Simulation summary

At the DFT-PBE level, Co4B3 (C2/c) (+1.5% biaxial strain in the (100) plane) shows a cell volume per atom of 8 Å^3/atom.
At the DFT-PBE level, ordered Sn₀.₆Ge₀.₄ (P4/mbm) (uniaxial strain ε = +0.5% along [110]) shows a cell volume per atom of 24 Å^3/atom.
At the SevenNet-l3i5 (machine-learned potential) level, LiSbOS (R3m) shows a cell volume per atom of 16 Å^3/atom.
At the DFT-PBE level, TaW₂N₃ (P6̄m2) shows a cell volume per atom of 11 Å^3/atom.
According to DFT-PBE, Na₃TaNb₂O₉ (P3̄m1) (pressurized to 10 GPa) has a cell volume per atom of 12 Å^3/atom.
According to PBE+U, Eu₂Fe₁₂Co₅ (R3̄m) has a cell volume per atom of 14 Å^3/atom.
At the DFT (r2SCAN) level, Mg₃CTe (Pm3̄m) (-2.4% biaxial strain parallel to (001)) shows a cell volume per atom of 17 Å^3/atom.
At the SCAN level, Ca₃ZnO₄ (Pm3̄m) shows a cell volume per atom of 13 Å^3/atom.
At the SevenNet-0 (machine-learned potential) level, Co₄SnP (P6̄m2) shows a cell volume per atom of 12 Å^3/atom.
According to r2SCAN+rVV10, tetragonal BiOBr (P4/nmm) has a cell volume per atom of 21 Å^3/atom. Measurements on it find a volume of 20.64 Å³/atom (diffraction).
According to DFT-PBE, tetragonal CsPb₂Br₅ (I4/mcm) has a cell volume per atom of 37 Å^3/atom.
At the PET-OMat-S (machine-learned potential) level, simple cubic elemental antimony shows a cell volume per atom of 30 Å^3/atom. In experiments on Sb (Pm-3m), the volume is 31.55 Å³/atom (diffraction).
At the SevenNet-0 (machine-learned potential) level, ordered Si₀.₅Ge₀.₅ (Imm2) (+1% biaxial strain parallel to (001)) shows a cell volume per atom of 22 Å^3/atom.
According to PET-MAD-S 1.6 (machine-learned potential), wurtzite zinc monosulfide (-0.75% biaxial strain parallel to (101̄0)) has a cell volume per atom of 19 Å^3/atom. In the lab, unstrained ZnS (P63mc) shows a volume of 19.81 Å³/atom (diffraction).
At the PET-MAD-S 1.6 (machine-learned potential) level, AgAuB₄C₄ (P2/m) shows a cell volume per atom of 12 Å^3/atom.
At the LAK level, AuGa2 (Fm-3m) shows a cell volume per atom of 20 Å^3/atom. As measured, it has a volume of 18.57 Å³/atom (diffraction).